Computed values

CoGe2Pd [Pmn2_1], +1.5% uniaxial strain along [100]
functional: DFT-LDA
V/N: 14.1 A^3/atom

Ga2In6S3Se5 [Pm], -1.6% biaxial strain in the (001) plane
functional: PET-OMat-S+D3(BJ) (machine-learned potential)
V/N: 26.5 A^3/atom

GePt2Si [Pmc2_1], +2% biaxial strain in the (001) plane
functional: DFT (PBE)
V/N: 16.5 A^3/atom

HfN2W [P-6m2]
functional: DFT (PBE)
V/N: 11.0 A^3/atom

MoSe8W3 [P-6m2]
functional: GFN1-xTB (tight binding)
V/N: 19.0 A^3/atom

ZrTiN2 [C2/m], -3% uniaxial strain along [001]
functional: PET-MAD-S 1.6 (machine-learned potential)
V/N: 10.7 A^3/atom

Mg2O4Zr [Imma], +3% uniaxial strain along [010]
functional: MACE-MPA-0 (machine-learned potential)
V/N: 12.4 A^3/atom

Fe2PtNi2 [I4mm]
functional: DFT (PBEsol)
V/N: 11.8 A^3/atom

fcc Be
functional: DFT (PBEsol)
V/N: 7.8 A^3/atom
experiment: Be (P63/mmc): volume 8.11 Å³/atom (diffraction)

FeNiGe [P63/mmc]
functional: DFT-LDA
remark: doubtful
V/N: 11.2 A^3/atom

K2NbO6Ta [R3m], -0.75% biaxial strain in the (0001) plane
functional: rev-vdW-DF2
V/N: 12.9 A^3/atom

Li2O6SnTe [R3]
functional: MACE-MPA-0+D3(BJ) (machine-learned potential)
V/N: 10.5 A^3/atom
experiment: Li2O6SnTe (Pnn2): volume 10.89 Å³/atom (diffraction)

Al3N7Sc3Y [I4mm]
functional: DFT (PBE)
V/N: 10.9 A^3/atom

AlGdO3 [R-3c]
functional: rigid-ion Morse (force field)
V/N: 10.7 A^3/atom
experiment: AlGdO3 (Pnma): volume 10.38 Å³/atom (295 K, diffraction)

O11Pb9Ti [P4], -0.75% biaxial strain in the (001) plane
functional: PET-OMat-S+D3(BJ) (machine-learned potential)
V/N: 18.5 A^3/atom

Tl3GeF7 [P4/mbm], +1.6% biaxial strain in the (001) plane
functional: DFT (PBEsol)
V/N: 17.2 A^3/atom